Computed values

According to optB88-vdW, Bi substituting for Hg (site 2 of 2) in Hg2Zn4S3Se3 (P3m1) (1 in 8) (remark: doubtful: it includes the strain energy of another functional's geometry) has a substitutional energy of 1.4 eV. According to SevenNet-0 (machine-learned potential), the (110) surface of Ti4Al5 (I4/mmm) (12.2 Å film) has a surface energy per unit area of 1.6 J m⁻². According to HSE06, the VB3 (001) surface (C2/m) (16.5-Å-thick slab) has a calculated E_gap of 0.0 eV. According to PBEsol, YTi2Ir2 (I4/mmm) has a density of electronic states g(E) within roughly 0.2 eV on either side of the Fermi level of 0.962 states/eV per atom, a polycrystalline shear modulus in the Voigt-Reuss-Hill approximation of 37.56 GPa, an E_Hill of 104.4 GPa, an elastic constant C11 of 190.2 GPa, an elastic constant C12 of 140.9 GPa and an elastic constant C13 of 133.1 GPa. According to PBEsol, IrRh2Ni2Al5 (R3m) has a density of electronic states g(E) within roughly 0.4 eV on either side of the Fermi level of 0.412 states/eV per atom, a polycrystalline shear modulus in the Voigt-Reuss-Hill approximation of 49.20 GPa, an E_Hill of 136.4 GPa, an elastic constant C11 of 337.6 GPa, an elastic constant C12 of 145.1 GPa and an elastic constant C13 of 119.2 GPa. According to r2SCAN+D3(BJ), B substituting for C in LiScC2O6 (R-3) (1 in 8) has a substitutional energy of -0.5 eV. According to PET-MAD-S 1.6 (machine-learned potential), the (110) surface of Pt2Pd3Cu (P4/mmm) (5.8 Å film) has a surface energy per unit area of 1.9 J m⁻². According to HSEsol, Ga4N3As (Cm) has a calculated E_gap of 0.0 eV. According to optB86b-vdW, the D024 TiPt3 (0001) surface (11.2-Å-thick slab) has a workfunction of 5.4 eV. Experiment gives TiPt3 (Pm-3m) a work function of 5.02 eV (single crystal, (111) face, ultraviolet photoelectron spectroscopy). According to LDA, the Sc3AsS2 (10-10) surface (P-3m1) (12.9-Å-thick slab) has a calculated E_gap of 0.0 eV. At the HSE06 level, the Lu3Ru2Ge3 (010) surface (Cmcm) (10.5-Å-thick slab) shows a density of electronic states g(E) within roughly 0.2 eV on either side of the Fermi level of 0.345 states/eV per atom. At the HSE06 level, the (010) surface of Fe6PdNi5 (Cmmm) (15.9 Å film) shows a density of electronic states g(E) within roughly 0.2 eV on either side of the Fermi level of 0.308 states/eV per atom, a spin polarisation of the electronic states near the Fermi level of -28.25 % and a largest local spin magnetic moment μ_spin of 3.389 μB.